First-principles data

Calculations on S substituting for Sb (site 6 of 7) in In2Al6AsSb7 (space group P3m1) (1 in 28) with optPBE-vdW (remark: doubtful: the moment doesn't fit the electron count, so bands are partly filled on this k-mesh) yield a total spin magnetic moment of the cell of 0.556 μB and a highest spin magnetic moment among all atomic sites of 0.037 μB. With HSE06, we obtain for a (100) slab of Cs$_5$H$_4$Br (space group #12) (film thickness 13.2 Å) a film thickness t from the outermost nuclear positions of 11.70 Å and a separation of the closest pair of atoms of 2.930 Å. With r2SCAN+rVV10, we obtain for the neutral V$_{\mathrm{B}}$ defect (4-fold site) in YTaCo$_4$B$_4$ (space group #123) (40-atom supercell, elemental reference states) a defect formation enthalpy ΔH$_f$ of 2.65 eV. Calculations on AuCu (space group #221) with PBEsol yield a mean atomic volume of 14.2 Å^3/atom. Experimentally, AuCu (P4/mmm) has a volume of 14.39 Å³/atom (diffraction). With r2SCAN, we obtain for HfZrPt2 (space group P4mm) an electronic density of states near the Fermi level (within about 0.4 eV) of 0.782 states/eV per atom, an arithmetic mean of the Voigt and Reuss shear moduli of 46.65 GPa, a Hill-averaged Young's modulus of 126.2 GPa, a stiffness matrix element C11 of 189.3 GPa, a stiffness matrix element C12 of 101.3 GPa and a stiffness matrix element C13 of 123.9 GPa. Calculations on the Ga$_{\mathrm{In}}$ defect in CsCl-type RhIn (space group #221) (on 1 of 16 sublattice sites) with HSE06 yield an electronic density of states near the Fermi level (within about 0.4 eV) of 0.397 states/eV per atom. With HSE06, we obtain for the (11-20) surface of Pb4CdSTe4 (space group R-3m) (6.6 Å film) an ionization potential of 4.86 eV. Calculations on Li$_3$AgCd$_2$Ge$_2$Se$_6$Te$_2$ (space group #1) with PBEsol yield a hole effective mass (harmonic mean over directions) of 0.332 m_0 and an E$_{mix}$ (ref. Li$_2$CdGeSe$_3$Te and Ag$_2$CdGeSe$_3$Te, both Cm) of -0.989 meV per atom.